First-principles data

In2SbAs in P-4m2 by PBEsol → volume 32.2 Å³ per atom
Al3PAs2 in I-4m2, uniaxial [100] strain of -2.25% by PBE → static permittivity 11.1
Ba2TiRuO6 in Pmm2 by PBEsol → density of states within about 0.2 eV of the Fermi level 0.393 states/eV per atom, spin polarisation near the Fermi level 9.36 %, largest spin moment on one atom 0.196 μB
WS3 in P4/nmm by PBE → lowest optical phonon at the zone centre (negative if imaginary) -85.53 cm⁻¹
SnWO5 in Pm by CHGNet 0.3.0 (machine-learned potential) → volume 14.2 Å³ per atom
FeSe (iron(II) selenide) in P4/nmm by r²SCAN+rVV10 (remark: not the ground state; doubtful) → density of states within about 0.2 eV of the Fermi level 0.692 states/eV per atom, mean Fermi velocity 2.566 10⁵ m/s
6H-zinc sulphide by PBE0@PBE → calculated smallest direct gap 3.943 eV [measured: band gap 3.84 eV (6H)]
InGaPAs in P3m1, uniaxial [0001] strain of -3% by PBEsol → calculated band gap 0.20 eV
GaAlO3 in R3c, +1.2% (0001) biaxial strain by PBE0@PBE → calculated band gap 6.19 eV [measured: GaAlO3 (alloy, R-3c): band gap 6.45 eV (film, XPS energy-loss onset)]
Ga3B3N5As in P3m1, 2 GPa by r²SCAN+rVV10 → density of states within about 0.4 eV of the Fermi level 0.111 states/eV per atom
Ba2ZrPbO6 in Fm-3m, -2% (001) biaxial strain by r²SCAN+rVV10 (remark: doubtful) → hole mass (harmonic mean over directions) 1.250 m_e
51R-silicon carbide in R3m by PET-MAD-S 1.6 (machine-learned potential) → energy of formation -0.34 eV per atom [measured: SiC (cubic, beta, F-43m): formation enthalpy -65.3 kJ/mol (298.15 K)]
fcc nickel by PW91 → density of states within about 0.2 eV of the Fermi level 1.685 states/eV per atom, mean Fermi velocity 2.790 10⁵ m/s, spin polarisation near the Fermi level -79.07 %, largest spin moment on one atom 0.628 μB [measured: ordered moment 0.62 μB (for Ni, neutron scattering)]
SbGa2P3 in Imm2, 8 GPa by PBEsol+D3(BJ) → density of states within about 0.2 eV of the Fermi level 0.372 states/eV per atom
Sc8AlInN10 in R-3m, at 3 GPa by PET-OMAD-S+D3(BJ) (machine-learned potential) → volume 10.6 Å³ per atom
CuIn2SnO6 in P-6m2 by r2SCAN → net moment 0.12 μB per atom